- alpha-VSO5 (space group P4/n), no spin: r2SCAN+rVV10 (remark: doubtful: it includes the strain energy of another functional's geometry) total energy referenced to the ferromagnetically initialised calculation 683.2 meV per V atom
- H2LiZn (space group P4/mmm, tetragonal), same cell size and shape as AgZnH2: PBEsol calculated band-gap energy 0.00 eV
- ordered CuSnAs0.25P0.75 (space group P-43m, cubic): r2SCAN ΔHf 0.38 eV per atom
- C7GeSi6 (space group R3m, rhombohedral): optB88-vdW cell volume per atom 11.9 Å3/atom
- InAl3As4 (space group Pm), at 0.5 GPa: LDA hole effective mass (harmonic mean over directions) 0.201 m₀
- Fe2CoZn (space group P4/mmm): PBE single-crystal elastic constant C12 150.8 GPa, single-crystal elastic constant C13 145.4 GPa, single-crystal elastic constant C33 216.3 GPa, single-crystal elastic constant C44 120.2 GPa, largest local spin magnetic moment μ_spin 2.591 Bohr magnetons, Hill-averaged Poisson ratio 0.318
- PdSe (space group P6_3mc, hexagonal): PBE ΔHf -0.10 eV per atom
- Ge2Sb2Te5 (space group Cm, monoclinic): r2SCAN lattice constant a 13.59 angstrom, b-axis lattice constant 6.084 angstrom, lattice constant c 9.592 angstrom, crystal density 5.957 g/cm³, avg. NN distance rNN 2.817 angstrom, ∠(a, c) of the conventional cell 133.8 degrees [experiment: Ge2Sb2Te5 (trigonal, P-3m1): density 6.441 g/cm³ (X-ray density)]
- CGe2Si2Sn (space group P3m1, trigonal), under biaxial strain of +2% in the (0001) plane, other dimensions fixed: PBEsol strain energy Es 10.48 meV/atom, mean biaxial stress (tension positive) 4.140 GPa
- Ga2NP (space group P-6m2): HSEsol calculated band-gap energy 0.00 eV
- 21R-ZnS (space group R3m), started as R3m (form 1): r2SCAN+rVV10 calculated band-gap energy 2.71 eV [experiment: ZnS (sphalerite, F-43m): band gap 3.6 eV]
- NbO2 (space group C2/m, monoclinic): r2SCAN cell volume per atom 13.5 Å3/atom [experiment: NbO2 (I41/a): volume 11.72 Å³/atom (diffraction)]
- NiPd2Zn (space group P4/mmm), on the lattice of NiCu2Zn: AM05 magnetic moment per atom 0.12 μB/atom
- AsHgPZn2 (space group P4mm, tetragonal): LDA density of states within about 0.2 eV of the Fermi energy 0.367 states/eV per atom
- ordered Cd0.5Hg0.5Te (space group R3m, rhombohedral), +3% strain applied along the [0001] axis: Stillinger-Weber (force field) cell volume per atom 34.3 Å3/atom
- Mg2CdZn3Se6 (space group P3m1): WC cell volume per atom 25.1 Å3/atom